Simulation summary

AlIn$_{3}$P$_{3}$As (R3m, #160), keeping the In$_{3}$AlP$_{3}$Sb lattice
functional: DFT-PBEsol
remark: doubtful
static ε$_{r}$: 15.0

Ni4CuAgAl6 (C2/m)
functional: SOGGA
formation enthalpy: -0.48 eV/atom

PtGe$_{2}$ (platinum digermanide) (Pnnm, #58), (001) in-plane biaxial strain of -1%
functional: HISS
volume: 17.1 Å³/atom
experimental value: unstrained PtGe2 (Pnnm): volume 17.39 Å³/atom (diffraction)

intermetallic SrCaNiGa (R3m, #160)
functional: DFT-PBEsol
formation enthalpy: -0.30 eV/atom

K2ZnSiTe4 (I-42m)
functional: DFT (LDA)
harmonic mean of the directional hole effective masses: 0.548 m₀
isotropic shear modulus μ (Hill approximation): 15.16 GPa
aggregate Young's modulus Y (VRH): 37.96 GPa
elastic constant C$_{11}$: 40.97 GPa
elastic constant C$_{12}$: 17.92 GPa
elastic constant C$_{13}$: 12.02 GPa

intermetallic Zr$_{3}$FeRh$_{2}$ (P4/mmm, #123)
functional: SevenNet-0 (machine-learned potential)
remark: doubtful: it relaxed to a cell whose proportions differ from the given one's by over 8%
elastic constant C$_{44}$: 31.93 GPa
Voigt-Reuss-Hill Poisson ratio ν$_{VRH}$: 0.429
isotropic aggregate V$_{P}$: 4.721 km/s
polycrystalline shear wave velocity: 1.668 km/s
θ$_{D}$ from the mean sound velocity: 218.6 K

TaNbSi (tantalum niobium silicide) (Fmmm, #69)
functional: DFT-PBEsol
density of states within about 0.2 eV of the Fermi energy: 0.618 states/eV per atom
isotropic shear modulus μ (Hill approximation): 111.9 GPa
aggregate Young's modulus Y (VRH): 286.1 GPa
orientationally averaged unscreened plasma frequency: 3.165 eV
product of resistivity and electron mean free path, averaged over directions: 19.15 10⁻¹⁶ Ω m²
Voigt-Reuss-Hill Poisson ratio ν$_{VRH}$: 0.279

V2MoCr (F-43m), +1.5% biaxial strain in the (001) plane
functional: hybrid DFT (HSE06)
lowest zone-centre optic mode frequency (negative when imaginary): 239.6 cm⁻¹

Y$_{3}$ScS$_{4}$ (yttrium scandium sulfide) (Pm$\bar{3}$m, #221)
functional: DFT (r2SCAN)
formation enthalpy: -2.22 eV/atom

Ge$_{3}$SbGaTe$_{6}$ (R3m, #160)
functional: DFT (LDA)
formation enthalpy: -0.10 eV/atom

Cs2Li2OIBr (I4mm)
functional: MACE-MPA-0 (machine-learned potential)
volume: 30.4 Å³/atom

Zr$_{3}$Si$_{3}$N$_{8}$ (R$\bar{3}$m, #166)
functional: DFT-PBEsol
bulk modulus B: 231 GPa

SrCaO$_{2}$ (strontium calcium oxide) (R$\bar{3}$m, #166)
functional: PET-OMat-S+D3(BJ) (machine-learned potential)
lowest zone-centre optic mode frequency (negative when imaginary): 138.7 cm⁻¹
isotropic average of the lattice thermal conductivity tensor at 300 K: 8.865 W/mK
basal-plane (⊥ c) lattice thermal conductivity at T = 300 K: 8.969 W/mK
c-axis κ$_{lat}$ at 300 K: 8.656 W/mK
direction-averaged lattice contribution to the thermal conductivity at 300 K with every element isotopically pure: 8.926 W/mK

Mg$_{4}$Co$_{3}$PtSb$_{4}$ (magnesium cobalt platinum antimonide) (P$\bar{4}$3m, #215)
functional: r²SCAN+rVV10
remark: doubtful: it includes the strain energy of another functional's geometry
formation enthalpy: -0.29 eV/atom

MoSe$_{2}$ (molybdenum diselenide) (R$\bar{3}$m, #166)
functional: r²SCAN+rVV10
remark: without LO-TO splitting
highest phonon wavenumber at q = 0 (without LO–TO splitting): 302 cm⁻¹
experimental value: MoSe2 (bilayer, P63/mmc): highest zone-centre phonon 354 cm⁻¹ (few layers, 2 layers, 4 K, near-resonant Raman)

B19 PtMo
functional: DFT (r2SCAN)
dimensionless electron–phonon coupling λ$_{el}$-ph: 0.396
conduction-electron mean free path at 300 K: 6.636 nm

IrN2 (P21/c)
functional: CHGNet 0.3.0 (machine-learned potential)
remark: doubtful
lowest zone-centre optic mode frequency (negative when imaginary): 71.68 cm⁻¹

Ca$_{2}$CdI$_{6}$ (calcium cadmium iodide) (C2/m, #12)
functional: HSE06+D3(BJ)
bulk modulus B: 18 GPa

SnPb2SiO8 (Cmmm)
functional: PET-OMAD-S (machine-learned potential)
bulk modulus B: 171 GPa

TaCu$_{3}$S$_{3}$Te (R3m, #160)
functional: BEEF-vdW
remark: without LO-TO splitting
highest phonon wavenumber at q = 0 (without LO–TO splitting): 399 cm⁻¹

Ag2GaAlO4 (I-4)
functional: HSE12
volume: 13.1 Å³/atom

NbPt2 (Immm), +3% uniaxial strain along [010], other dimensions held
functional: DFT (r2SCAN)
remark: without LO-TO splitting
highest phonon wavenumber at q = 0 (without LO–TO splitting): 175 cm⁻¹

CaWO4 (I41/a)
functional: DFT (LDA)
static ε$_{r}$: 12.1
experimental value: static permittivity 10.7 (powder, microwave permittivity measurement)

intermetallic Zr$_{3}$Ir$_{6}$Fe$_{2}$Co (C2/m, #12)
functional: LDA (VWN)
computed VBM–CBM gap: 0.00 eV